Simulation summary

Formula & Symmetry & Theory & Result & experiment \\
\hline
2H delafossite copper gallium oxide & - & r2SCAN & band gap's slope at 300 K -0.39 meV/K; band gap's zero point shift -265 meV; band gap's shift at 300 K -333 meV; band gap's change from 0 to 300 K -68 meV; mean electronic permittivity 5.50 & - \\
InGa3O6 & Cm, No. 8 & r2SCAN & band gap's slope at 300 K (by thermal expansion) -0.08 meV/K; band gap's zero point shift (by thermal expansion) -21 meV; band gap's shift at 300 K (by thermal expansion) -36 meV & - \\
ZrP2S6 & P42/m, No. 84 & r2SCAN & band gap's slope at 300 K -0.44 meV/K; band gap's zero point shift -140 meV; band gap's shift at 300 K -219 meV; band gap's change from 0 to 300 K -79 meV; mean electronic permittivity 5.60 & - \\
clinopyroxene magnesium metagermanate & - & r2SCAN & band gap's slope at 300 K -0.85 meV/K; band gap's zero point shift -584 meV; band gap's shift at 300 K -709 meV; band gap's change from 0 to 300 K -125 meV; mean electronic permittivity 3.20 & - \\
Sc2TiO5 & Cmc21 & r2SCAN & band gap's slope at 300 K (by thermal expansion) -0.04 meV/K; band gap's zero point shift (by thermal expansion) -17 meV; band gap's shift at 300 K (by thermal expansion) -22 meV & - \\
stannite CuZn2InS4 & - & r2SCAN & band gap's slope at 300 K -0.38 meV/K; band gap's zero point shift -99 meV; band gap's shift at 300 K -168 meV; band gap's change from 0 to 300 K -69 meV; mean electronic permittivity 6.60 & - \\
Cu2SiSe3 & Cc, No. 9 & r2SCAN & band gap's slope at 300 K -0.25 meV/K; band gap's zero point shift -61 meV; band gap's shift at 300 K -105 meV; band gap's change from 0 to 300 K -44 meV; mean electronic permittivity 10.30 & - \\
In7AlAs8 & F-43m & r2SCAN & band gap's slope at 300 K -0.27 meV/K; band gap's zero point shift -46 meV; band gap's shift at 300 K -102 meV; band gap's change from 0 to 300 K -56 meV; mean electronic permittivity 12.00 & - \\
InAl7N8 & Cm, No. 8 & r2SCAN & band gap's slope at 300 K -0.49 meV/K; band gap's zero point shift -390 meV; band gap's shift at 300 K -456 meV; band gap's change from 0 to 300 K -66 meV; mean electronic permittivity 4.50 & - \\
Sc6WO12 & R-3, No. 148 & r2SCAN & band gap's slope at 300 K (by thermal expansion) -0.01 meV/K; band gap's zero point shift (by thermal expansion) -4 meV; band gap's shift at 300 K (by thermal expansion) -5 meV & - \\
CdP2 & Pna21 & r2SCAN & band gap's slope at 300 K (by vibrations at a fixed lattice) -0.44 meV/K; band gap's zero point shift (by vibrations at a fixed lattice) -75 meV; band gap's shift at 300 K (by vibrations at a fixed lattice) -168 meV & - \\
zircon-type scandium phosphate & I41/amd, No. 141 & r2SCAN & band gap's slope at 300 K (by thermal expansion) -0.11 meV/K; band gap's zero point shift (by thermal expansion) -48 meV; band gap's shift at 300 K (by thermal expansion) -65 meV & - \\
Mg3V2O8 & Cmce & r2SCAN & band gap's slope at 300 K (by thermal expansion) -0.07 meV/K; band gap's zero point shift (by thermal expansion) -22 meV; band gap's shift at 300 K (by thermal expansion) -34 meV & - \\
HfZr3O8 & P1 & r2SCAN & band gap's slope at 300 K (by vibrations at a fixed lattice) -0.63 meV/K; band gap's zero point shift (by vibrations at a fixed lattice) -508 meV; band gap's shift at 300 K (by vibrations at a fixed lattice) -603 meV & - \\
CoSb2-type rhodium diphosphide & - & r2SCAN & band gap's slope at 300 K (by thermal expansion) 0.00 meV/K; band gap's zero point shift (by thermal expansion) 3 meV; band gap's shift at 300 K (by thermal expansion) 2 meV & - \\
orthorhombic Ca3AsN & - & r2SCAN & band gap's slope at 300 K 0.02 meV/K; band gap's zero point shift -78 meV; band gap's shift at 300 K -62 meV; band gap's change from 0 to 300 K 16 meV; mean electronic permittivity 7.40 & - \\
Zn4Se3S & P-43m, No. 215 & r2SCAN & band gap's slope at 300 K -0.43 meV/K; band gap's zero point shift -90 meV; band gap's shift at 300 K -176 meV; band gap's change from 0 to 300 K -86 meV; mean electronic permittivity 6.20 & - \\
CdCN2 (cadmium cyanamide) & R-3m, No. 166 & r2SCAN & band gap's slope at 300 K -1.03 meV/K; band gap's zero point shift -401 meV; band gap's shift at 300 K -581 meV; band gap's change from 0 to 300 K -180 meV; mean electronic permittivity 4.10 & - \\
Ga7AlP8 & F-43m, No. 216 & r2SCAN & band gap's slope at 300 K (by thermal expansion) 0.02 meV/K; band gap's zero point shift (by thermal expansion) 8 meV; band gap's shift at 300 K (by thermal expansion) 10 meV & - \\
SrHfO3 & Pnma & r2SCAN & band gap's slope at 300 K (by thermal expansion) -0.12 meV/K; band gap's zero point shift (by thermal expansion) -16 meV; band gap's shift at 300 K (by thermal expansion) -41 meV & - \\
Cu2Ga2Te3Se & C2, No. 5 & r2SCAN & band gap's slope at 300 K (by thermal expansion) -0.13 meV/K; band gap's zero point shift (by thermal expansion) -20 meV; band gap's shift at 300 K (by thermal expansion) -44 meV & - \\
hexagonal perovskite Ba5Ta4O15 & - & r2SCAN & band gap's slope at 300 K (by vibrations at a fixed lattice) -0.54 meV/K; band gap's zero point shift (by vibrations at a fixed lattice) -478 meV; band gap's shift at 300 K (by vibrations at a fixed lattice) -562 meV & - \\
Ag3P11 & Cm, No. 8 & r2SCAN & band gap's slope at 300 K -0.22 meV/K; band gap's zero point shift -53 meV; band gap's shift at 300 K -92 meV; band gap's change from 0 to 300 K -39 meV; mean electronic permittivity 10.50 & - \\
SiC (silicon carbide) & P3m1, No. 156 & r2SCAN & band gap's slope at 300 K -0.20 meV/K; band gap's zero point shift -195 meV; band gap's shift at 300 K -221 meV; band gap's change from 0 to 300 K -26 meV; mean electronic permittivity 6.60 & SiC (F-43m): electronic permittivity 6.52 \\
MgCdTe2 & P3m1, No. 156 & r2SCAN & band gap's slope at 300 K (by thermal expansion) -0.06 meV/K; band gap's zero point shift (by thermal expansion) -14 meV; band gap's shift at 300 K (by thermal expansion) -23 meV & - \\
Cu2InGaS4 & I-4 & r2SCAN & band gap's slope at 300 K (by vibrations at a fixed lattice) -0.13 meV/K; band gap's zero point shift (by vibrations at a fixed lattice) -51 meV; band gap's shift at 300 K (by vibrations at a fixed lattice) -72 meV & - \\
CsAgSe4 & P212121, No. 19 & r2SCAN & band gap's slope at 300 K -0.95 meV/K; band gap's zero point shift -115 meV; band gap's shift at 300 K -333 meV; band gap's change from 0 to 300 K -218 meV; mean electronic permittivity 6.40 & - \\
MgZn2S3 & Cmc21, No. 36 & r2SCAN & band gap's slope at 300 K -0.66 meV/K; band gap's zero point shift -171 meV; band gap's shift at 300 K -298 meV; band gap's change from 0 to 300 K -127 meV; mean electronic permittivity 4.80 & - \\
CdTe (cadmium telluride) & - & r2SCAN & band gap's slope at 300 K -0.39 meV/K; band gap's zero point shift -44 meV; band gap's shift at 300 K -139 meV; band gap's change from 0 to 300 K -95 meV; mean electronic permittivity 7.50 & electronic permittivity 7.1 \\
monoclinic Cu2SiS3 & Cc, No. 9 & r2SCAN & band gap's slope at 300 K -0.54 meV/K; band gap's zero point shift -151 meV; band gap's shift at 300 K -241 meV; band gap's change from 0 to 300 K -90 meV; mean electronic permittivity 7.90 & - \\
perovskite yttrium scandate & - & r2SCAN & band gap's slope at 300 K (by vibrations at a fixed lattice) -0.68 meV/K; band gap's zero point shift (by vibrations at a fixed lattice) -574 meV; band gap's shift at 300 K (by vibrations at a fixed lattice) -678 meV & - \\
ZnAlON & Pmc21, No. 26 & r2SCAN & band gap's slope at 300 K -0.47 meV/K; band gap's zero point shift -321 meV; band gap's shift at 300 K -396 meV; band gap's change from 0 to 300 K -75 meV; mean electronic permittivity 4.20 & - \\